Within r²SCAN, the (100) surface of Y3Ge2 in P4/mbm (3.8 Å film) is found to have a nearest-neighbor distance averaged over all atoms of 2.788 Å, a film thickness measured between the outermost atomic centers of 2.707 Å and a minimum nearest-neighbour distance of 2.559 Å.
Within DFT-LDA, the (010) surface of YScInN3 in Pmmn (4.7 Å film) is found to have an ionization energy of 4.25 eV.
Within HSEsol, a (010)-oriented TiSi3C4 surface in Cm (4.7 Å thick) is found to have a theoretical minimum direct energy gap of 0.833 eV.
A (100)-oriented slab of Pd2In3 (~11 Å thick, outermost In replaced by Sn) was studied in GGA-PBEsol, where its nearest-neighbor distance averaged over all atoms equals 2.701 Å, its thickness d from the bottommost to the topmost atom equals 9.670 Å and its substituent–host nearest-neighbor distance in the film equals 2.756 Å.
Within AM05, a neutral Zn monovacancy (V_Zn) in Ti3ZnO in Cmcm (vs. pure elements, 30 atoms/cell) (remark: doubtful: it includes the strain energy of another functional's geometry) is found to have a formation energy E_f of 2.38 eV.
a (110)-oriented Hf3Mn2Ag surface in P4/mmm (4.4 Å thick) was studied in PBEsol+SOC, where its electron work function equals 3.93 eV.
Within DFT-LDA, a (110)-oriented wolframite-type ScNbO4 surface in P2/c (3.7 Å thick) (remark: doubtful: it includes the strain energy of another functional's geometry) is found to have a surface energy of 1.39 J/m².
Within GGA-PBEsol, a (100)-oriented slab of TbIr2Ge2 (with a thickness of about 8 Å) is found to have an electron work function of 4.28 eV.
Within GGA-PBEsol, the (110) surface of VRuCoGa in F-43m (6.2 Å film) is found to have an electron work function of 4.77 eV.
SrAl2Ge2O8 in P-3 was studied in r²SCAN, where its volume per atom equals 14.6 Å3/atom.
Within HSE, a neutral Se vacancy in NbW3S6Se2 in P-6m2 (36-atom cell) is found to have a DOS within ~0.4 eV of EF of 0.150 states/eV per atom.
Within HSE, the (100) surface of Nb2NiGe2 in C2/m (8.6 Å film) is found to have a theoretical energy band gap of 0.00 eV.
MoAl2Cu3 in C2 was studied in HSE, where its volume per atom equals 13.6 Å3/atom.
Within HSE, a (11-20)-oriented Hf2CN4 surface in P-3m1 (3.5 Å thick) is found to have an ionization energy of 5.42 eV.
Ti3Mo2Ni in P4/mmm was studied in r²SCAN, where its unit-cell edge length a equals 3.127 Å and its unit-cell edge length c equals 9.172 Å.
Within r²SCAN, a neutral Si-on-Ga antisite (Si_Ga) (4-fold site) in La2Pt4Ga3Si in P-4m2 (30-site supercell) is found to have a DOS within ~0.4 eV of EF of 0.507 states/eV per atom.
Within r2SCAN+D3(BJ), a neutral Hf monovacancy (V_Hf) in Sc2Hf2N3 in P-1 (vs. pure elements, 28 atoms/cell) is found to have a formation energy E_f of 3.67 eV.
A neutral O monovacancy (v_O) (site 4 of 5) in V2O5 in Cc (28-site supercell) was studied in LC-ωPBE (remark: doubtful), where its theoretical largest eigenvalue gap in the neighborhood of the Fermi level equals 6.500 eV. Experimentally, undoped V2O5 (Pmmn) has a band gap of 2.2 eV (indirect).
Within HSE, a substitutional Si impurity at the Ga site (Si_Ga) (next to 4 Cu, 9 Ga and 1 Sc) in ScCu5Ga7 in Cm (on 1 of 14 sublattice sites) is found to have an energy of substitution of 0.59 eV.
A neutral Cd vacancy in Pb2CdS3 in Immm (30-atom cell, from the pure elements) was studied in GGA-PBEsol, where its formation energy E_f equals 1.97 eV.
Within HSE, Sc4Ir3 in R-3m (remark: doubtful: it includes the strain energy of another functional's geometry) is found to have a heat of formation of -1.06 eV atom⁻¹.
Ca3InGa in Cmcm was studied in MACE-MPA-0 (machine-learned potential), where its isotropic shear modulus μ (Hill approximation) equals 19.27 GPa, its E_VRH equals 46.41 GPa, its isotropic Poisson ratio (VRH) equals 0.204, its isotropic aggregate VP equals 3.917 km/s, its aggregate shear-wave velocity VS equals 2.389 km/s and its Debye temperature from elastic constants equals 252.9 K.
Within PET-OMat-S (machine-learned potential), KGaTe2 in I-42d is found to have a volume per atom of 38.1 Å3/atom.
Hf2ZrSe4Te2 in Cm was studied in HSE06+D3, where its unit-cell edge length a equals 14.60 Å, its lattice constant b equals 3.835 Å, its unit-cell edge length c equals 9.321 Å, its density ρ equals 6.821 g cm⁻³, its nearest-neighbor distance averaged over all atoms equals 2.702 Å and its β (conventional cell) equals 108.0 °.
Within GLLB-SC, ZnPS3 in P-1 (remark: doubtful: the k-points may have missed a band edge, or a crossing of bands) is found to have a theoretical energy band gap of 4.60 eV. In the lab, ZnPS3 (C2/m) shows a band gap of 3.5 eV.
The (11-20) surface of BaCu2Se2 in P-3m1 (10.4 Å film) was studied in HISS+SOC, where its EA equals 2.05 eV.
Fe substituting for Hg in HgTe in P3221 (1 in 12) was studied in HSE, where its unit-cell edge length c equals 10.38 Å, its mean distance between the dopant and its 2 nearest neighbours equals 2.707 Å and its per-atom volume change ΔV/V0 equals -2.375 %.
Within DFT-LDA, Sb substituting for Ge (site 1 of 3) in Ge3Si in Pmma (1 in 24) (remark: doubtful: it includes the strain energy of another functional's geometry) is found to have an energy of substitution of 0.91 eV.
Within HSE, a neutral In monovacancy (V_In) in KInH in R-3m (24-site supercell) (remark: doubtful) is found to have a total magnetic moment per cell of 0.500 μB and a maximum local spin moment of 0.032 μB.
Within BEEF-vdW, a (11-20)-oriented CoNi3Cu2 surface in P3m1 (7.4 Å thick) is found to have a magnetic moment of 0.58 μ_B/atom.
SbSe2 in R-3m was studied in r2SCAN+D3(BJ), where its unit-cell edge length a equals 3.841 Å, its unit-cell edge length c equals 37.43 Å, its density ρ equals 5.827 g cm⁻³, its nearest-neighbor distance averaged over all atoms equals 2.772 Å and its average interlayer spacing equals 6.238 Å.
Within GGA-PBEsol, a substitutional Ba impurity at the K site (Ba_K) (site 2 of 2) in K2PbHgCl6 in R3 (on 1 of 6 sublattice sites) is found to have a total magnetic moment per cell of 1 μB and a maximum local spin moment of 0.359 μB.